{"formula": "ZnNi2O4", "sg": "I41/a", "xc": "DFT (LDA)", "cell volume per atom [Å^3/atom]": 9}
{"formula": "copper scandium oxide (CuScO2)", "sg": "R3m", "xc": "DFT-HSE06", "computed lowest direct band-gap energy E_dir [eV]": 1.248, "observed": "CuScO2 (3-layer polytype, R-3m): optical gap = 3.88 eV (powder, UV-vis absorption spectra)"}
{"formula": "PbGe5C6", "sg": "P3m1", "xc": "DFT-PBEsol", "volumetric mass density [g/cm³]": 6.876, "nearest-neighbor distance averaged over all atoms [Å]": 1.996, "cell parameter a [Å]": 3.309, "unit cell dimension c [Å]": 16.36, "average distance from the Ge site to its 4 nearest neighbors [Å]": 2.007}
{"formula": "Os3Ga", "sg": "Fm-3m", "xc": "DFT (LDA)", "remark": "doubtful: it includes the strain energy of another functional's geometry", "formation energy [eV per atom]": 0.5}
{"formula": "Mo2Se3Te", "sg": "P3m1", "case": "+2.4% biaxial strain in the (0001) plane, other dimensions held", "xc": "PBE+D3(BJ)", "remark": "doubtful", "⟨ε_∞⟩": 15.58, "n_avg (long-wavelength limit, mean over directions)": 3.947}
{"formula": "nickel (Ni)", "xc": "WC", "net magnetic moment μ [Bohr magnetons per atom]": 0.6, "observed": "saturation moment per atom = 0.6 μB (fcc)"}
{"formula": "Mo3HfS8", "sg": "P-6m2", "xc": "r²SCAN+D3(BJ)", "formation energy [eV per atom]": -1.1}
{"formula": "titanium dioxide (TiO2)", "sg": "Pnma", "xc": "PBE0", "computed band gap [eV]": 5.2, "observed": "TiO2 (phase not stated): band gap = 3.2 eV (bulk)"}
{"formula": "Mn2NCl", "sg": "R-3m", "xc": "DFT-r2SCAN", "remark": "not the ground state", "density of states N(E) averaged over approximately E_F ± 0.2 eV [states/eV per atom]": 0.312, "Fermi velocity averaged over the Fermi surface [10⁵ m/s]": 2.722, "spin polarization near the Fermi level [%]": -15.36, "largest local magnetic moment (spin contribution) [μB]": 4.103}
{"formula": "Sc4In3N7", "sg": "R3m", "xc": "DFT (LDA)", "computed lowest direct band-gap energy E_dir [eV]": 1.291}
{"formula": "Al4PAs2Sb", "sg": "P3m1", "xc": "DFT-PBEsol", "remark": "without LO-TO splitting", "top zone-centre optical mode [cm^-1]": 418}
{"formula": "tetragonal potassium hexabromotellurate", "xc": "PBE+D3(BJ)", "remark": "doubtful", "harmonic average of the effective mass of holes over crystal directions [m₀]": 1.443}
{"formula": "MgGaAlO4", "sg": "Imma", "case": "ε_[100] = -0.8%, uniaxial", "xc": "DFT-PBEsol", "harmonic average of the effective mass of holes over crystal directions [m₀]": 1.642, "energy difference ΔE with respect to the unstrained lattice [meV/atom]": 0.582, "uniaxial stress (tension positive) [GPa]": -2.053}
{"formula": "orthorhombic tantalum(V) nitride", "case": "(001) plane strained biaxially by -3.6%, remaining dimensions unchanged", "xc": "DFT (LDA)", "harmonic average of the effective mass of holes over crystal directions [m₀]": 0.493}
{"formula": "In5Ga3Se5S3", "sg": "Pm", "xc": "SevenNet-0+D3(BJ) (machine-learned potential)", "formation energy [eV per atom]": -0.6}
{"formula": "NdGeSi", "sg": "Imma", "case": "-4.5% biaxial strain in the (001) plane, other dimensions held", "xc": "DFT (LDA)", "remark": "doubtful", "density of states N(E) averaged over approximately E_F ± 0.2 eV [states/eV per atom]": 3.876, "spin polarization near the Fermi level [%]": 88.86}